Calculations on AlTi in Cmme with GGA-PBEsol (remark: doubtful: it relaxed to a cell whose proportions differ from the given one's by over 8%) yield a ΔH_f of -0.19 eV per atom. Measurements on AlTi (P4/mmm) find a formation enthalpy of -72.7 kJ/mol.
Calculations on Ti₄CuGaN₂ in P6̄m2 with rev-vdW-DF2 (remark: doubtful: it includes the strain energy of another functional's geometry) yield a ΔH_f of -1.19 eV per atom.
With DFT-LDA, we obtain for B19 VPt a ΔH_f of -0.59 eV per atom.
Calculations on BaSe (barium selenide) in P6₃/mmc with HSE (remark: doubtful: it includes the strain energy of another functional's geometry) yield a ΔH_f of -2.23 eV per atom. In experiments on BaSe (Fm-3m), the formation enthalpy is -89 kcal/mol (298.15 K).
With rev-vdW-DF2, we obtain for Cd₂CuInSe₄ in Cm a ΔH_f of -0.47 eV per atom.
With PET-OMat-S (machine-learned potential), we obtain for WV₃Si₃Ge in Pm a ΔH_f of -0.19 eV per atom.
Calculations on Ag₂Si in P4/nmm with PET-OMAD-S (machine-learned potential) yield a ΔH_f of 0.21 eV per atom.
With r²SCAN, we obtain for zinc-blende BP in F-43m a ΔH_f of -0.49 eV per atom. Experimentally, it has a formation enthalpy of -115 kJ/mol (give or take 0.024, from β-rhombohedral boron and white phosphorus, at 298 K, by fluorine combustion calorimetry).
Calculations on Pd₇Pb in I4/mmm with HSE yield a ΔH_f of -0.26 eV per atom.
Calculations on Nb4GeSiN2 in P-6m2 with WC (remark: doubtful: it includes the strain energy of another functional's geometry) yield a ΔH_f of -0.83 eV per atom.
Calculations on SrLa₂O₂F₄ in I4/mmm with SevenNet-0+D3(BJ) (machine-learned potential) yield a ΔH_f of -3.84 eV per atom.
With vdW-DF-cx, we obtain for La₂Sc₄In₃Ga₃ in I4/mmm (remark: doubtful: it includes the strain energy of another functional's geometry) a ΔH_f of -0.53 eV per atom.
With PET-OMAD-S (machine-learned potential), we obtain for Ga₄C₂SSe in I4̄ a ΔH_f of -0.13 eV per atom.
Calculations on Ga2Al2BAs5 in R3m with HSE yield a ΔH_f of -0.32 eV per atom.
Calculations on LaLu₃O₄F₄ in Imm2 with SevenNet-0 (machine-learned potential) yield a ΔH_f of -3.57 eV per atom.
Calculations on ordered Hf₀.₅Zr₀.₅Cu in P4mm with HSE yield a ΔH_f of -0.14 eV per atom.